{"formula": "HfSi₂O₆", "sg": "No. 5", "xc": "SCAN", "V/N [Å3/atom]": 15.0}
{"formula": "A-type La₂O₃", "case": "(0001) in-plane biaxial strain of +1.6%", "xc": "PET-OMAD-S (machine-learned potential)", "remark": "doubtful: it relaxed to a cell whose proportions differ from the given one's by over 8%", "V/N [Å3/atom]": 16.1, "observed": "unstrained La2O3 (Ia-3): volume = 18.62 Å³/atom (diffraction)"}
{"formula": "Ba₂TiSnO₆", "sg": "No. 123", "case": "+2% strain applied along the [001] axis", "xc": "MACE-MPA-0 (machine-learned potential)", "V/N [Å3/atom]": 14.0}
{"formula": "epsilon-CoSi", "case": "(111) in-plane biaxial strain of +2.4%", "xc": "PET-OMat-S+D3(BJ) (machine-learned potential)", "V/N [Å3/atom]": 10.8}
{"formula": "ordered Ga₀.₇₅Al₀.₂₅N", "sg": "No. 8", "xc": "optB88-vdW", "V/N [Å3/atom]": 11.6}
{"formula": "HfZr2TiSi4", "sg": "Pm", "case": "+1% biaxial strain in the (001) plane", "xc": "PBE", "V/N [Å3/atom]": 17.1}
{"formula": "InAl3N4", "sg": "P3m1", "xc": "PET-OMat-S (machine-learned potential)", "V/N [Å3/atom]": 11.9}
{"formula": "hexagonal K₃Sb", "case": "at 1.5 gigapascals", "xc": "PET-OMAD-S (machine-learned potential)", "V/N [Å3/atom]": 37.7, "observed": "K3Sb (P63/mmc) at ambient pressure: volume = 42.02 Å³/atom (diffraction)"}
{"formula": "NdAl₂BO₆", "sg": "No. 155", "xc": "PBEsol", "remark": "not the ground state", "V/N [Å3/atom]": 9.7}
{"formula": "Na₂AlInSi₄O₁₂", "sg": "No. 5", "case": "(001) in-plane biaxial strain of -1.2%", "xc": "PET-MAD-S 1.6 (machine-learned potential)", "V/N [Å3/atom]": 10.6}
{"formula": "wurtzite ZnO", "sg": "No. 186", "xc": "PBEsol", "V/N [Å3/atom]": 11.8, "observed": "volume = 11.90 Å³/atom (293 K, diffraction)"}
{"formula": "Pb₂HfTiO₆", "sg": "No. 225", "case": "(001) in-plane biaxial strain of +2.25%", "xc": "SevenNet-l3i5 (machine-learned potential)", "V/N [Å3/atom]": 13.8}
{"formula": "Nb₈CN₇", "sg": "No. 12", "xc": "PBEsol", "V/N [Å3/atom]": 10.5}
{"formula": "B-Nb₂O₅", "sg": "No. 15", "case": "-1% strain applied along the [010] axis", "xc": "CHGNet 0.3.0 (machine-learned potential)", "V/N [Å3/atom]": 12.8, "observed": "unstrained Nb2O5 (C2/c): volume = 11.91 Å³/atom (diffraction)"}
{"formula": "Ba₂FeNbO₆", "sg": "No. 123", "case": "+3.6% strain applied along the [001] axis", "xc": "PBEsol", "remark": "not the ground state", "V/N [Å3/atom]": 13.3}
{"formula": "Pd₂InSn", "sg": "No. 123", "xc": "PBEsol", "V/N [Å3/atom]": 17.5}
{"formula": "SrCaHf2O6", "sg": "P4mm", "xc": "PBEsol", "V/N [Å3/atom]": 13.8}
{"formula": "MgAl", "sg": "Fd-3m", "xc": "EAM (force field)", "V/N [Å3/atom]": 19.3}
{"formula": "Ni₃Cu₃Sn₂", "sg": "No. 160", "xc": "WC", "V/N [Å3/atom]": 13.3}
{"formula": "Hf₄ZrFeAs₉", "sg": "No. 85", "xc": "PBE", "V/N [Å3/atom]": 18.6}
{"formula": "LaYCr₂O₆", "sg": "No. 146", "case": "at 5 gigapascals", "xc": "PET-OMat-S (machine-learned potential)", "V/N [Å3/atom]": 11.6}
{"formula": "Ba₂CuTe₃", "sg": "No. 174", "case": "at 2 gigapascals", "xc": "PBE", "V/N [Å3/atom]": 44.3}
{"formula": "Ti2ZrCN2", "sg": "I4/mmm", "case": "-3% biaxial strain in the (110) plane", "xc": "r2SCAN", "V/N [Å3/atom]": 10.3}
{"formula": "Mn3Co5", "sg": "Im-3m", "xc": "PBE", "V/N [Å3/atom]": 11.6}
{"formula": "ZrO2", "sg": "C2/m", "xc": "PBE", "V/N [Å3/atom]": 15.2, "observed": "ZrO2 (P21/c): volume = 11.70 Å³/atom (diffraction)"}
{"formula": "Ca₂Cr₂O₅", "sg": "No. 55", "case": "(001) in-plane biaxial strain of -1%", "xc": "PET-OMat-S (machine-learned potential)", "remark": "not the ground state", "V/N [Å3/atom]": 12.1}
{"formula": "ordered Si₀.₆₂₅Ge₀.₃₇₅", "sg": "No. 215", "xc": "GFN1-xTB (tight binding)", "V/N [Å3/atom]": 22.8}
{"formula": "B2 RhAl", "sg": "No. 221", "xc": "PBE", "V/N [Å3/atom]": 13.6}
{"formula": "ScGe₂SbTe₅", "sg": "No. 156", "xc": "LDA", "V/N [Å3/atom]": 27.2}
{"formula": "InGaAlP₃", "sg": "No. 44", "case": "(001) in-plane biaxial strain of +3%", "xc": "PBEsol", "V/N [Å3/atom]": 22.5}
{"formula": "Hg₂ZnSe₃", "sg": "No. 119", "xc": "PBE", "V/N [Å3/atom]": 28.2}
{"formula": "HfTaSe₂Te₂", "sg": "No. 8", "xc": "PBE+D3(BJ)", "V/N [Å3/atom]": 24.7}